Simulation summary

We ran GAM on Ti3Co2RuSi3 in Cm and found that its calculated band gap is 0.0 eV.
When CuInTe2 in Pm is calculated with HSE06+D3(BJ), the calculated band gap is 0.7 eV. As measured, CuInTe2 (I-42d) has a band gap of 1.0 eV.
When 1T-NbS2 in P-3m1 (at 1 GPa) is calculated with HSE06+D3(BJ), the calculated band gap is 0.0 eV. Measurements on NbS2 (2H, P63/mmc) at ambient pressure find a band gap of 0 eV (a metal, no gap).
We ran r2SCAN+D3(BJ) on VCdBr4 in C2/m (moments aligned in the same direction) and found that its calculated band gap is 1.7 eV.
We ran DFT (LDA) on MgZn5S3Te3 in P3m1 (+1.5% uniaxial strain along [11-20]) and found that its calculated band gap is 0.3 eV.
When C18H4F4N4Te4 in P-1 is calculated with vdW-DF-cx, the calculated band gap is 1.2 eV.
When Pd3Au3In2 in Pmmm (ε_[001] = -1.5%, uniaxial) is calculated with AM05, the calculated band gap is 0.0 eV.
When PbSnTe2 in P-1 (P-1 order) is calculated with r2SCAN+rVV10, the calculated band gap is 0.4 eV.
We ran hybrid DFT (HSE06) on CoPt2Ni9 in P-3m1 (biaxial ε∥ = +0.5%, (0001) plane) and found that its calculated band gap is 0.0 eV.
We ran DFT (PBEsol) on Si5Te6 in C2/m (on the lattice of Si5Se6) and found that its calculated band gap is 0.0 eV.
When Ga2Al4Sb3As3 in P3m1 is calculated with DFT (r2SCAN), the calculated band gap is 0.7 eV.
When Na2H16SO12 in P-1 (+2.25% biaxial strain in the (001) plane) is calculated with DD-RSH-CAM, the calculated band gap is 10.6 eV.